formula & symmetry & case & functional & result & experiment \\
\hline
trigonal AgAlTe₂ & P3m1 & - & AM05 & lowest zone-center optical phonon frequency (negative if imaginary) 57.91 cm⁻¹ & - \\
LiCaScF6 & P3 & - & PET-MAD-S 1.6 (machine-learned potential) & lowest zone-center optical phonon frequency (negative if imaginary) 142.3 cm⁻¹ & - \\
A15 Nb₃Au & - & +3% equibiaxial strain in (111) & PET-OMat-S (machine-learned potential) & lowest zone-center optical phonon frequency (negative if imaginary) 70.14 cm⁻¹ & - \\
trigonal SnGe₆Si & P3m1 & - & hybrid DFT (HSE06) & lowest zone-center optical phonon frequency (negative if imaginary) 46.35 cm⁻¹ & - \\
3R-WS₂ & R3m & under +1.5% shear between [11̄00] and [112̄0] & r²SCAN+D3(BJ) & lowest zone-center optical phonon frequency (negative if imaginary) 298.4 cm⁻¹; average lattice thermal conductivity at room temperature 134.5 W/m-K; in-plane (⊥ c) lattice thermal conductivity at room temperature 200.0 W/m-K; direction-averaged lattice contribution to the thermal conductivity at room temperature with every element isotopically pure 184.0 W/m-K & unstrained WS2 (P63/mmc): thermal conductivity = 53 W/(m K) (bilayer), thermal conductivity = 124 W/(m K) (in the basal plane, 295 K) \\
tetragonal Mg₄SSe₂Te & P4̄m2 & -0.8% axial strain in the [110] direction & DFT (r2SCAN) & lowest zone-center optical phonon frequency (negative if imaginary) 53.75 cm⁻¹; orientationally averaged electronic relative permittivity ε_r,∞ 4.375; static refractive index n(0) averaged over directions 2.092 & - \\
orthorhombic MgZnS₂ & Pna2₁ & +1% equibiaxial strain in (001) & DFT (r2SCAN) & lowest zone-center optical phonon frequency (negative if imaginary) 76.12 cm⁻¹; orientationally averaged electronic relative permittivity ε_r,∞ 4.483; static refractive index n(0) averaged over directions 2.117 & - \\
BeO & P42/mnm & - & LDA+U & lowest zone-center optical phonon frequency (negative if imaginary) 180.9 cm⁻¹; orientationally averaged electronic relative permittivity ε_r,∞ 3.017; static refractive index n(0) averaged over directions 1.737; extraordinary minus ordinary refractive index -0.015 & BeO (bromellite (wurtzite type), P63mc): refractive index = 1.719 (at 589 nm); BeO (bromellite, P63mc): size of the birefringence = 0.015 (at 589 nm); BeO (wurtzite, P63mc): electronic permittivity = 2.95 \\